Computed values

Task: estimate the LDA result for trigonal Al3PAsSb (P3m1, #156).
Answer: lowest optical phonon at the zone centre (negative if imaginary) 53.32 cm⁻¹

Task: estimate the LDA result for calcite-type TiBO3 (R-3c).
Answer: density of states within about 0.2 eV of the Fermi level 0.662 states/eV per atom, spin polarisation near the Fermi level 99.00 % and largest spin moment on one atom 0.889 μB

Task: estimate the rev-vdW-DF2 result for TaSnTe4 (P2/m).
Answer: calculated band gap 0.00 eV

Q: What does PET-OMat-S (machine-learned potential) give for 4H-SiC (P63mc) (started as P63mc (form 1))?
A: The energy of formation is -0.26 eV/atom.
When it is measured, the formation enthalpy is -66.6 kJ/mol, or -0.345 eV/atom (4H).

Task: estimate the r2SCAN result for orthorhombic ZrGeO4 (Pmn21, #31) ((100) biaxial strain, ε = -1.5%).
Answer: lattice constant a 3.132 Å, lattice constant b 9.193 Å, lattice constant c 4.544 Å, density 5.784 g/cm³, mean distance to the nearest neighbour 1.925 Å and shortest distance from Zr to its first shell of neighbours 2.042 Å

Q: What does r2SCAN give for eta2-AlCu?
A: The volume is 13.7 Å³/atom.
In experiments on it, the volume is 14.03 Å³/atom (diffraction).

Task: estimate the LAK result for tetragonal SrSbP (P4/nmm, #129) ((001) biaxial strain, ε = +2.4%) (remark: doubtful: the k-mesh, or the interpolation on it, may be too coarse).
Answer: density of states within about 0.2 eV of the Fermi level 0.116 states/eV per atom

Task: estimate the CHGNet 0.3.0 (machine-learned potential) result for monoclinic CdMnTe2 (Cm, #8) ((001) biaxial strain, ε = -0.75%).
Answer: energy relative to the unstrained cell 0.335 meV/atom and mean in-plane stress, positive in tension -0.200 GPa

Task: estimate the PBEsol result for cubic perovskite PbSnO3 (Pm-3m, #221).
Answer: volume 13.4 Å³/atom
In the lab, PbSnO3 (Fd-3m) shows a volume of 15.39 Å³/atom (diffraction).

Task: estimate the HSE06@PBE result for monoclinic HfGeSi2O8 (C2, #5).
Answer: calculated smallest direct gap 6.257 eV

Q: What does LDA give for trigonal ordered Sn0.5Si1.5GeC (P3m1, #156) ((0001) biaxial strain, ε = +1%)?
A: The volume is 16.7 Å³/atom.

Task: estimate the LDA result for orthorhombic TiOHCl (Pmm2, #25) ((001) biaxial strain, ε = -0.8%).
Answer: density of states within about 0.2 eV of the Fermi level 0.584 states/eV per atom, mean Fermi velocity 1.832 10⁵ m/s, spin polarisation near the Fermi level -22.03 % and largest spin moment on one atom 0.201 μB

Task: estimate the RPBE result for orthorhombic CuSn4 (Ccce, #68) ((001) biaxial strain, ε = +2%).
Answer: energy relative to the unstrained cell 4.816 meV/atom and mean in-plane stress, positive in tension 1.289 GPa

Q: What does PBE give for WN (P63/mmc) (+0.75% uniaxial strain along [1-100])?
A: The volume is 10.3 Å³/atom.
When unstrained WN (P-6m2) is measured, the volume is 10.23 Å³/atom (diffraction).

Task: estimate the TPSS result for perovskite-type Mn4C ((111) biaxial strain, ε = -1%) (remark: doubtful).
Answer: net moment 0.03 μB/atom

Q: What does LDA give for chalcopyrite CuGaSe2 (I-42d) (-0.75% biaxial strain in the (001) plane)?
A: The lattice constant a is 5.482 Å, the lattice constant c is 11.10 Å, the density is 5.798 g/cm³, the mean distance to the nearest neighbour is 2.368 Å, the shortest distance from Se to its first shell of neighbours is 2.351 Å and the longest distance from Se to its first shell of neighbours is 2.417 Å.
When unstrained CuGaSe2 (chalcopyrite, I-42d) is measured, a = 5.61 Å (300 K) and the density is 5.57 g/cm³ (X-ray density, X-ray diffraction).

Q: What does PBE give for Mn3Co3S8 (R-3m) (+2.4% biaxial strain in the (0001) plane, other dimensions held) (remark: doubtful)?
A: The energy relative to the unstrained cell is 8.598 meV/atom.

Task: estimate the r2SCAN result for Ni2SSe (R-3m) (remark: doubtful: it includes the strain energy of another functional's geometry).
Answer: energy of formation -0.27 eV/atom

Q: What does PBEsol give for a 2D sheet of HfVSe4 (uniaxial ε = -1% along the shortest lattice translation)?
A: The work function is 5.32 eV.

Q: What does PBEsol give for tetragonal WRe3 (P4/mmm, #123)?
A: The density is 20.67 g/cm³, the mean distance to the nearest neighbour is 2.686 Å, the lattice constant a is 4.405 Å, the lattice constant c is 3.074 Å and the mean distance from the Re site to its 8 nearest neighbours is 2.686 Å.

Task: estimate the PBE result for clinoenstatite (MgSiO3) (+1.12% [010]/[001] shear strain).
Answer: mean distance to the nearest neighbour 1.709 Å, shortest distance from Mg to its first shell of neighbours 2.002 Å and longest distance from Mg to its first shell of neighbours 2.532 Å

Task: estimate the mBJ result for tetragonal K2Zn6O7 (P42/mnm, #136).
Answer: calculated band gap 2.76 eV

Q: What does MACE-MPA-0 (machine-learned potential) give for Ni3S2 (R32) (-3% biaxial strain in the (0001) plane)?
A: The lowest optical phonon at the zone centre (negative if imaginary) is 164.8 cm⁻¹.

Task: estimate the PBE result for Ta2Mo3Co3 (Amm2) (at 5 GPa).
Answer: volume 14.2 Å³/atom